Calculated properties

Task: estimate the DFT (r2SCAN) result for Ca2MgTe3 [Cc].
Answer: volume 40.5 Å^3/atom

Task: estimate the DFT (r2SCAN) result for Zr3MoRu2Si3 [Amm2].
Answer: volume 16.1 Å^3/atom

Q: What does DFT (PBEsol) give for Ag2In2Se3S [Pm] (-1% uniaxial strain along [010])?
A: The volume is 26.6 Å^3/atom.

Task: estimate the DFT (LDA) result for CuAgB2S2Se2 [C2] (under biaxial strain of +0.8% in the (010) plane).
Answer: volume 15.9 Å^3/atom

Task: estimate the hybrid DFT (HSE06) result for NiInSn [Ima2].
Answer: volume 18.4 Å^3/atom

Task: estimate the r²SCAN+D3(BJ) result for Re2MoS4Se2 [P-6m2] (remark: doubtful).
Answer: volume 19.5 Å^3/atom

Q: What does DFT (PBEsol) give for TiNbCu3Al [Amm2]?
A: The volume is 13.9 Å^3/atom.

Task: estimate the DFT (PBEsol) result for Ge2N2O [Cmc21].
Answer: volume 13.9 Å^3/atom
As measured, it has a volume of 13.68 Å³/atom (diffraction).

Task: estimate the DFT (r2SCAN) result for LiSnBr3 [P21/m].
Answer: volume 32.2 Å^3/atom

Q: What does PET-OMAD-S (machine-learned potential) give for RbKMgH4 [I4mm] (at 15 GPa)?
A: The volume is 11.5 Å^3/atom.

Q: What does hybrid DFT (HSE06) give for LaRh2NiB [P4/mmm]?
A: The volume is 14.7 Å^3/atom.

Q: What does Stillinger-Weber (force field) give for Cd5Se3Te2 [Imm2]?
A: The volume is 30.1 Å^3/atom.

Q: What does hybrid DFT (HSE06) give for Ag2HgSiSTe3 [Cm]?
A: The volume is 29.9 Å^3/atom.

Q: What does rMS-RPBEl give for Hf3Au [Pm-3n]?
A: The volume is 19.9 Å^3/atom.

Task: estimate the DFT (PBEsol) result for CuAuGaBO4 [I-4].
Answer: volume 10.5 Å^3/atom

Task: estimate the DFT (LDA) result for Hf2C [P42/mnm].
Answer: volume 15.7 Å^3/atom

Q: What does r²SCAN+rVV10 give for In2Ga4AsP3Bi2 [C2]?
A: The volume is 25.7 Å^3/atom.

Q: What does r²SCAN-L give for Al4NSb3 [I-42m]?
A: The volume is 22.8 Å^3/atom.

Task: estimate the DFT (PBEsol) result for SbNO [P32].
Answer: volume 16.6 Å^3/atom

Q: What does DFT (PBEsol) give for LiScRhAs [F-43m]?
A: The volume is 14.4 Å^3/atom.

Q: What does DFT (LDA) give for Zn2SeCl2 [P-3m1]?
A: The volume is 19.3 Å^3/atom.

Q: What does DFT (r2SCAN) give for GeSi3 [P-6m2]?
A: The volume is 20.7 Å^3/atom.

Q: What does DFT (r2SCAN) give for InGa3AlSb5 [R3m]?
A: The volume is 30.2 Å^3/atom.

Q: What does DFT (PBEsol) give for La2AsTe [R-3m] (under biaxial strain of -1% in the (11-20) plane)?
A: The volume is 30.2 Å^3/atom.

Q: What does hybrid DFT (HSE06) give for Cd4Hg2STe5 [P3m1] (under biaxial strain of -1% in the (0001) plane)?
A: The volume is 33.2 Å^3/atom.

Task: estimate the hybrid DFT (HSE06) result for KHS [P1].
Answer: volume 21.9 Å^3/atom

Task: estimate the PET-OMat-S (machine-learned potential) result for KTaO3 [Pm-3m] (+1.5% uniaxial strain along [110]).
Answer: volume 13.2 Å^3/atom
Experiment gives unstrained KTaO3 (Pm-3m) a volume of 12.69 Å³/atom (298 K, diffraction).

Task: estimate the hybrid DFT (HSE06) result for BaSi2 [P4332] (+2.4% biaxial strain in the (001) plane).
Answer: volume 25.9 Å^3/atom
In the lab, unstrained BaSi2 (P-3m1) shows a volume of 25.20 Å³/atom (diffraction).

Task: estimate the PET-MAD-S 1.6+D3(BJ) (machine-learned potential) result for BSi2P [I-42d] (ε_[100] = +2.4%, uniaxial).
Answer: volume 15.1 Å^3/atom

Task: estimate the PET-MAD-S 1.6 (machine-learned potential) result for YRhC2 [Amm2] (ε_[010] = +2%, uniaxial).
Answer: volume 13.4 Å^3/atom

Task: estimate the MACE-MPA-0 (machine-learned potential) result for Si2CN4 [Aea2].
Answer: volume 13.6 Å^3/atom

Q: What does DFT (r2SCAN) give for LaIr3Ni2 [P6/mmm]?
A: The volume is 16.2 Å^3/atom.